DFT results

LiCaFeN2 in C2/m, monoclinic
functional: r2SCAN meta-GGA
total magnetic moment per atom: 0.00 μB per atom

ScZr3N4 in Pm-3m, cubic
functional: r2SCAN, at 300 K with vibrations
mean atomic volume at T = 300 K (r²SCAN, lattice vibrations included): 11.99 A^3/atom

Y2GaSn in P2_1/m, monoclinic
functional: r2SCAN meta-GGA
compression modulus: 72 GPa

Y3AlO6 in Cmc2_1, orthorhombic
functional: r2SCAN meta-GGA
ΔEf: -3.74 eV/atom

orthorhombic FeGaO3 in Pna21
functional: HSE06 hybrid DFT
calculated lowest direct bandgap: 3.86 eV
measured: FeGaO3 (rhombohedral, R3c): band gap 2.26 eV (film, nanostructure, UV-vis absorption)

RbNa2FeO3 in Pnma, orthorhombic
functional: r2SCAN+U
cell volume per atom: 15.2 A^3/atom

CdZn4Se4S in Imm2
functional: r2SCAN meta-GGA
shear modulus G: 27 GPa
modulus of elasticity: 71 GPa

NaFeO2 in Pna21
functional: HSE06 hybrid DFT
ΔEf: -1.80 eV/atom
measured: formation enthalpy -698.3 kJ/mol (orthorhombic, 298 K)

Pt2S3 (platinum sesquisulfide) in R-3m, rhombohedral
functional: optB86b-vdW
calculated bandgap energy: 0.00 eV

(01-12) Zr2FeCo3 surface in R-3m, rhombohedral
functional: r2SCAN meta-GGA
E_surf: 2.35 J m-2

spinel cadmium aluminate
functional: an optimally tuned hybrid (PBE-based, with a spin-orbit correction)
calculated band gap indirectness (E_dir − Eg) from the optimally tuned hybrid: 0.00 eV

Al2GeTe in I-42d, tetragonal
functional: HSE06 hybrid DFT
calculated lowest direct bandgap: 1.63 eV